We ran EAM (force field) on TaMo7 (R-3m, No. 166) and found that its V/N is 15.9 Å³ per atom. When a neutral Ta-on-Nb antisite in Ta6Nb (R-3) (35-atom cell, Ta-rich) is calculated with DFT (PBEsol) (remark: doubtful: the reference from which the result counts may be unsound), the defect formation enthalpy ΔH_f is 0.06 eV. We ran HSE06 hybrid DFT on neutral Te on the Hg site in Cd2HgTe3 (P-4m2, No. 115) (24-atom cell) and found that its calculated maximum gap around the Fermi energy is 0.876 eV and its calculated ε(lowest unoccupied) − ε(highest occupied) is 0.876 eV. We ran HSE03+SOC on neutral W on the Se site (site 3 of 6) in a sheet of PdZrWSe6 (27-atom cell) and found that its workfunction is 5.36 eV. We ran GW (G₀W₀@r2SCAN) on LaTaN2O (Pmc21, No. 26) and found that its calculated maximum gap around the Fermi energy is 1.713 eV and its calculated ε(lowest unoccupied) − ε(highest occupied) is 1.713 eV. Experimentally, LaTaN2O (phase not stated) has an optical gap of 2.0 eV (powder, diffuse reflectance onset). We ran MACE-MPA-0+D3(BJ) (machine-learned potential) on B-site Cr in AgBC4N4 (P-43m, No. 215) (1 in 4) and found that its substitution energy E_sub is 3.51 eV. When TaMo2B2 (P4/mbm, No. 127) is calculated with rev-vdW-DF2 (remark: doubtful: it includes the strain energy of another functional's geometry), the formation energy from the elements is -0.48 eV atom⁻¹. When Ge substituting for Tl in Pd2TlSe3 (P-3m1) (1 in 6) is calculated with BEEF-vdW, the substitution energy E_sub is 1.14 eV. When HgS (Pmmn, No. 59) is calculated with PET-OMat-S (machine-learned potential), the V/N is 29.7 Å³ per atom. Measurements on HgS (F-43m) find a volume of 25.05 Å³/atom (diffraction). We ran r2SCAN meta-GGA on a neutral H interstitial in MnFe5CoNi (Immm, No. 71) (32-atom cell, from the pure elements) and found that its defect formation enthalpy ΔH_f is 0.40 eV. We ran SevenNet-0 (machine-learned potential) on Ca3LaNi8 (R3m, No. 160) and found that its V/N is 15.8 Å³ per atom. We ran HSE06 hybrid DFT on GaPS3Se (P1) and found that its calculated E_gap is 3.18 eV. We ran r2SCAN meta-GGA on neutral Ru on the Zr site (8-fold site) in Zr3Ru4Ga (R-3m, No. 166) (32-atom cell, from the pure elements) and found that its defect formation enthalpy ΔH_f is 3.17 eV. We ran PBEsol+DMFT on Cu2FeGeSe4 (Fmm2, No. 42) and found that its largest long-lived d-shell local moment in the paramagnetic state is 3.024 Bohr magnetons and its max. instantaneous d moment is 3.126 Bohr magnetons. We ran HSE06+D3(BJ) on S-site As (site 3 of 3) in HfSn3S3Se5 (P3m1, No. 156) (1 in 9) (remark: doubtful: it includes the strain energy of another functional's geometry) and found that its substitution energy E_sub is 2.23 eV. When Ge substituting for Al in AlB2 (P6/mmm) (1 in 8) is calculated with r2SCAN meta-GGA, the substitution energy E_sub is 2.74 eV. When Pb-site Ag (site 2 of 3) in Pb3CdSnTe5 (Cm, No. 8) (1 in 9) is calculated with HSE06 hybrid DFT, the calculated maximum gap around the Fermi energy is 0.693 eV and the calculated ε(lowest unoccupied) − ε(highest occupied) is 0.000 eV. We ran optB86b-vdW on Pd2In3 (P-3m1, No. 164) and found that its density of states N(E) averaged over approximately E_F ± 0.4 eV is 0.281 states/eV per atom. When a neutral La interstitial in Mg2LaZn4 (I4/mmm) (28-atom cell) is calculated with DFT (PBEsol), the density of states N(E) averaged over approximately E_F ± 0.4 eV is 0.478 states/eV per atom. We ran DFT (PBEsol) on Mn substituting for Fe in FeCo3Ga2 (P4/mmm) (1 in 4) and found that its density of states N(E) averaged over approximately E_F ± 0.4 eV is 0.557 states/eV per atom, its spin polarization near E_F is 5.12 %, its net spin magnetic moment per cell is 19.88 Bohr magnetons and its max. atomic spin moment m_s is 2.942 Bohr magnetons. We ran HSE06 hybrid DFT on V5Cr4Ni(110) (P4/mmm, No. 123) (8.2 Å film) and found that its density of states N(E) averaged over approximately E_F ± 0.2 eV is 0.649 states/eV per atom. We ran BEEF-vdW on a slab model of the (100) surface of YTe2 (about 11 Å thick) (remark: doubtful) and found that its density of states N(E) averaged over approximately E_F ± 0.2 eV is 0.402 states/eV per atom. When beta-AgGaO2(100) (10.9 Å film) is calculated with HSE06 hybrid DFT, the calculated smallest direct gap is 1.821 eV. In the lab, bulk AgGaO2 (Pna21) shows a band gap of 2.2 eV (powder). When La3RhIn3Sn2(10-10) (P-62m, No. 189) (6.6 Å film) is calculated with r2SCAN+SOC, the density of states N(E) averaged over approximately E_F ± 0.2 eV is 0.639 states/eV per atom.